At the DD-PBE0 + transition-state theory with r2SCAN prefactors level, V_O defect in amorphous In-Ga-Zn oxide, In/Ga/Zn = 2/1/1 (171-atom sample no. 7) (remark: a learned potential made the glass; not checked against measurements; corrected for the glass's own relaxation) shows a log10 of the defect's diffusivity in cm²/s (charge +2, at 100 °C) of -18.7, a log10 of the defect's diffusivity in cm²/s (charge +2, at 200 °C) of -15.0, a log10 of the defect's diffusivity in cm²/s (charge +2, at 300 °C) of -12.7 and a log10 of the defect's diffusivity in cm²/s (charge +2, at 400 °C) of -11.0. According to r2SCAN ΔSCF on r2SCAN+rVV10 geometries, a C atom (in C6H5S; bonded to 2 C and S, and to Mo of the surface) of reacted PhSH (split into C6H5S (on Mo) and H (on Mo)) on bare Mo(110) (coverage 0.89 per nm²) (remark: not checked against measurements; other products may be lower) has a core-level C 1s binding-energy shift (relative to C bonded to 2 C and S in gaseous PhSH, after adding the adsorbate-free surface's work function) of -2.01 eV, an initial-state part of the C 1s shift (relative to C bonded to 2 C and S in gaseous PhSH, after adding the adsorbate-free surface's work function) of 1.10 eV and a final-state (screening) part of the C 1s shift (relative to C bonded to 2 C and S in gaseous PhSH, after adding the adsorbate-free surface's work function) of -3.11 eV. At the r2SCAN+rVV10 level, H2O adsorbed on bare Co(0001) (coverage 1.19 per nm², intact) shows a deformation energy of the surface of 0.07 eV, a deformation energy of the adsorbate of 0.01 eV, an interaction energy of the deformed adsorbate and surface of -0.63 eV, a nonlocal dispersion term of the adsorption energy of -0.14 eV, a zero-point energy change on adsorption of 0.07 eV and a highest harmonic wavenumber of the adsorbate of 3785 cm-1. According to r2SCAN, Mg4Rh7P6 in Im-3m, no. 229 has a lattice constant a of 7.850 Å. Experiment gives it a = 7.841 Å (X-ray diffraction).